Calculated properties

DFT-r2SCAN predicts that Mg2 N2 Zn1 [I4/mmm] (remark: without LO-TO splitting) has a highest Γ-point phonon frequency of 739 cm⁻¹.
DFT-PBEsol gives zinc-blende gallium mononitride [F-43m] (under 12 GPa pressure) (remark: without LO-TO splitting) a highest Γ-point phonon frequency of 580 cm⁻¹. Experiment gives GaN (F-43m) at ambient pressure a highest zone-centre phonon of 552 cm⁻¹.